Calculated properties

DFT (PBEsol) run on InAl3P3Sb (#160) finished: elastic constant C13 = 38.71 GPa, elastic constant C33 = 138.0 GPa, elastic constant C44 = 31.75 GPa, Poisson's ratio (Hill average) = 0.279, Vickers hardness (empirical estimate) = 5.534 GPa, longitudinal speed of sound in a polycrystal = 5.758 km/s
DFT-LDA run on SnMoSe4 (Cm), sheet, 1 layer finished: work function = 5.65 eV
r2SCAN meta-GGA run on Cs2TcF6 (P-3m1), (11-20) surface, 6.2 Å film finished: mean distance to the nearest neighbour = 2.147 Å, distance between the film's outermost nuclei = 5.209 Å, shortest distance between two atoms = 1.891 Å
DFT (PBEsol) run on Y2Cu2Ga (Cmmm), (110) surface, 3.9 Å film finished: work function = 3.09 eV
DFT (PBEsol) run on Hf3Pt (#223) finished: volume = 18.9 Å³/atom
PET-OMat-S (machine-learned potential) run on MgYSc4 (#123) finished: shear modulus (Hill average) = 20.20 GPa, Young's modulus (Hill average) = 52.82 GPa, elastic constant C11 = 76.86 GPa, elastic constant C12 = 21.36 GPa, elastic constant C13 = 40.27 GPa, elastic constant C33 = 54.06 GPa
r2SCAN meta-GGA run on Pt9Pd2Au (#123), neutral Pd-on-Pt antisite defect (site 2 of 4), 24-atom simulation cell finished: density of states within about 0.4 eV of the Fermi level = 1.408 states/eV per atom
r2SCAN meta-GGA run on Fe2RuNi2Cu (C2) (remark: doubtful) finished: volume = 11.8 Å³/atom
r2SCAN meta-GGA run on La2O (P4/mmm), neutral La vacancy (14-fold site), 24-atom cell finished: density of states within about 0.4 eV of the Fermi level = 0.877 states/eV per atom
r2SCAN meta-GGA run on Rb2CuAuCl2Br4 (#139), Te on the Br site, 1/12 substitution finished: substitution energy = 1.85 eV
TASK run on KScSe2, (11-20) film, about 14 Å thick (on the ordered crystal's own axes), with Cs for the outermost K finished: calculated smallest direct gap = 2.305 eV
optPBE-vdW run on (110)-oriented HfTiMoNi surface (#99), 4.5-Å-thick slab finished: calculated band gap = 0.00 eV
PET-OMat-S (machine-learned potential) run on ZrCoNiZn (#216) finished: volume = 14.0 Å³/atom
SevenNet-l3i5+D3(BJ) (machine-learned potential) run on Ga4Al3Sb7 (R3), Ge substituting for Ga (site 2 of 2), 1 in 8 finished: substitution energy = 0.74 eV
HSE06 hybrid DFT run on (010)-oriented K3Na2I5 surface (#71), 3.4-Å-thick slab finished: ionization potential = 6.33 eV
r2SCAN+D3(BJ) run on InP (#136) finished: volume = 26.8 Å³/atom [experiment: InP (F-43m): volume = 25.03 Å³/atom (diffraction)]
HSE12 run on (100)-oriented Ti2Ni2CuAl5 surface (#127), 13.0-Å-thick slab finished: density of states within about 0.2 eV of the Fermi level = 0.279 states/eV per atom
r2SCAN meta-GGA run on SrYAuSe3 (#11) finished: formation energy = -1.71 eV/atom
rev-vdW-DF2 run on hexagonal ZnIn2S4 (#186), atomically thin sheet, number of layers: 2 finished: mean distance to the nearest neighbour = 2.444 Å, height between the outermost atoms = 22.06 Å, mean spacing of the layers = 12.53 Å
r2SCAN meta-GGA run on In2Te3, atomically thin sheet (remark: doubtful) finished: electron affinity = 4.03 eV
r2SCAN meta-GGA run on BiRhF6 (#148), Co on the Rh site, 1/4 substitution finished: net spin moment of the cell = 3.999 μB, largest spin moment on one atom = 3.096 μB
r2SCAN meta-GGA run on MgSc4C2S (#187), neutral S-on-C antisite defect, 32-atom simulation cell finished: density of states within about 0.4 eV of the Fermi level = 0.489 states/eV per atom
r2SCAN+D3(BJ)-ATM run on Zr8C4O3 (#12), neutral H interstitial, 30-atom simulation cell, with respect to the elemental phases finished: formation energy = -0.57 eV
r2SCAN meta-GGA run on LaRhNiAl2 (#129) finished: formation energy = -0.74 eV/atom
PBEsol+SOC run on MgZn3O4 (#12), Ni on the Zn site (site 2 of 2), Ni doping level: 16.7% finished: net spin moment of the cell = 2.01 μB, largest spin moment on one atom = 1.536 μB, largest orbital moment on one atom, in size = 0.183 μB
r2SCAN meta-GGA run on Sr3CaAl8 (Cm), neutral Al vacancy (site 1 of 4), 36-atom cell finished: mean outward shift of the defect site's first shell of neighbours = 0.071 Å, largest shift of a host atom = 0.129 Å
DFT (PBEsol) run on Cu3Sn (P63/mmc), In substituting for Cu, 1 in 18 finished: substitution energy = 0.98 eV
DFT-LDA run on pyrite-type PbO2 (#205), Mg on the Pb site, Mg doping level: 25% finished: net spin moment of the cell = 2 μB, largest spin moment on one atom = 0.203 μB
HSE06 hybrid DFT run on SrBiO3 (C2/m) finished: mean distance from Sr to its 5 nearest neighbours = 2.576 Å
DFT (PBEsol) run on TiAgAl2 (I-4m2), (100) surface, 9.7 Å film finished: work function = 4.25 eV
DFT (PBEsol) run on K2TlAsCl6 (#146), neutral Tl self-interstitial, 30-atom simulation cell finished: calculated widest gap near the Fermi level = 2.158 eV, calculated gap between filled and empty levels = 0.000 eV
DFT (PBEsol) run on (100)-oriented Ba2MgAs2 surface (#36), 9.1-Å-thick slab finished: calculated smallest direct gap = 0.571 eV